DFT results

crystal, space group, case, measured, method, remark, result
diamond cubic Si(111), "Fd-3m, no. 227", "hydrogen-terminated film, 12.6 Å thick", -, DFT-r2SCAN, -, E_vac − E_VBM 4.9 eV
rutile SnO2, P42/mnm, "(110) surface, 13.5 Å film", "bulk SnO2 (rutile, P42/mnm): band gap = 3.5 eV", DFT-r2SCAN, -, calculated energy gap 1.4 eV
FeSi-type CoGe, -, "point defect Cu_Co, 25% Cu-doped", -, DFT-PBEsol, -, calculated energy gap between occupied and unoccupied states 0.000 eV
Li2O6Si2Zn, "P2, no. 3", -, -, DFT-r2SCAN, -, electron band mass 0.53 m_0
1T-TaS2, P-3m1, "sheet, 4 layers", TaS2 (P-3m1): work function = 5.2 eV, DFT-r2SCAN, -, work function 5.2 eV
N2WZr, "P-6m2, no. 187", -, -, PET-OMAD-S (machine-learned potential), -, formation enthalpy -0.9 eV atom⁻¹
Hf2S6Sn, -, free-standing 2D crystal, -, DFT-r2SCAN, -, electron affinity χ 5.4 eV
HfN2V(001), "Pmmn, no. 59", 5.1 Å thick layer, -, DFT-r2SCAN, -, E_surf 2.5 J/m²
rutile F2Mg(100), -, 7.0 Å thick layer, -, DFT-PBE, -, E_vac − E_VBM 9.5 eV
Ga2NP(11-20), "P3m1, no. 156", 7.1 Å thick layer, -, DFT-PBE, -, nearest-neighbor distance averaged over all atoms 2.019 angstrom; height difference between the highest and lowest nuclei in the film 6.397 angstrom; minimum interatomic distance 1.871 angstrom
As2BaCoNi(100), "I-4m2, no. 119", 8.1 Å thick layer, -, DFT-PBE, -, work function 3.5 eV
BiIn2Sb, -, "point defect Si_Bi (site 2 of 3) in a sheet, 1-in-6 replacement", -, DFT-r2SCAN, doubtful, work function 4.9 eV